Computed values

| Formula | Symmetry | Case | Theory | Remark | Result | measured |
|---|---|---|---|---|---|---|
| ordered Mg0.25Zn0.75O | Pmm2 | P = 20 GPa | PBEsol | - | lowest optical phonon at the zone centre (negative if imaginary) 74.36 cm⁻¹; mean electronic relative permittivity 4.211; long-wavelength refractive index (mean over directions) 2.052 | - |
| ordered Ge1.5Si1.5N4 | P31c | - | PBEsol | - | volume 11.4 Å³ per atom | - |
| Ga2SbCl | R-3m | - | PET-OMat-S (machine-learned potential) | - | volume 25.7 Å³ per atom | - |
| In2AlP3 | I-4m2 | - | PBEsol | - | bulk modulus 73 GPa | - |
| KO | P-62m | - | LAK | - | volume 17.9 Å³ per atom | KO (Cmce): volume 19.10 Å³/atom (diffraction) |
| ordered In0.5Ga0.25Al0.25N | Pm | - | PBE | - | lattice constant a 5.529 Å; lattice constant b 3.367 Å; lattice constant c 5.833 Å; density 5.847 g/cm³; mean distance to the nearest neighbour 1.982 Å; β of the conventional cell 90.04 ° | - |
| cubic perovskite ZrBaO3 | - | under biaxial strain of -1.5% in the (001) plane | LDA | - | energy relative to the unstrained cell 8.682 meV/atom; mean in-plane stress, positive in tension -6.384 GPa | - |
| PdRuGe2 | P21 | under biaxial strain of +1.2% in the (001) plane | MACE-MPA-0 (machine-learned potential) | - | energy relative to the unstrained cell 2.295 meV/atom; mean in-plane stress, positive in tension 2.028 GPa | - |
| Zn4Te3S | P-43m | - | PBE+D3(BJ) | - | hole mass (harmonic mean over directions) 0.209 m_e | - |
| ScKBr4 | Cmmm | applied [001]–[100] shear of +4.5% | SevenNet-0 (machine-learned potential) | - | energy relative to the unstrained cell 2.953 meV/atom; shear stress 0.565 GPa | - |
| Sn2AgLi | P-3m1 | P = 0.5 GPa | CHGNet 0.3.0 (machine-learned potential) | - | volume 24.1 Å³ per atom | - |
| rocksalt SrS | - | uniaxial strain ε = +1% along [001] | WC | without LO-TO splitting | highest zone-center phonon 195 cm⁻¹ | unstrained SrS (Fm-3m): zone-centre TO phonon 185 cm⁻¹ |
| Co7PtGe7Si | Cm | under biaxial strain of -3% in the (010) plane | PBEsol | - | longest distance from Co to its first shell of neighbours 3.098 Å; strain normal to the (010) plane 5.470 % | - |
| hexagonal delafossite ScCuO2 | - | - | rigid-ion Morse (force field) | - | volume 12.7 Å³ per atom | volume 12.79 Å³/atom (250 K, diffraction) |
| ordered In0.5Ga0.5P0.5As0.5 | Pm | +2.4% biaxial strain in (100), no Poisson relaxation | PET-MAD-S 1.6+D3(BJ) (machine-learned potential) | - | energy relative to the unstrained cell 11.90 meV/atom; mean in-plane stress, positive in tension 3.191 GPa | - |
| 2H-CuAlO2 | P63/mmc | -3.6% biaxial strain in the (0001) plane | HSE06+D3(BJ) | - | calculated band gap 3.36 eV | - |
| PtSnS2Se2 | P3m1 | applied [11-20]–[0001] shear of +3.38% | LAK | - | calculated band gap 0.53 eV | - |
| CoMnSi | P63/mmc | - | SCAN | - | calculated band gap 0.00 eV | - |
| Nb2EuO6 | P4/mmm | - | PBEsol | - | formation energy -2.99 eV per atom | - |
| ordered BaZr0.5Ti0.5O3 | Pmm2 | - | PBE | - | formation energy -3.19 eV per atom | - |
| SnMn3Rb2F12 | R-3m | - | PBE+U | - | magnetic moment 0.28 μB per atom | - |
| HfSnSe4 | - | sheet, +2% uniaxial strain along a shortest lattice vector | PBE | - | transverse strain in the plane -0.811 % | - |
| CdHgSSe | R3m | -4.5% biaxial strain in the (0001) plane | vdW-DF-cx | - | energy relative to the unstrained cell 27.16 meV/atom; mean in-plane stress, positive in tension -3.518 GPa | - |
| In5N3As2 | I-4m2 | - | SCAN | - | volume 20.0 Å³ per atom | - |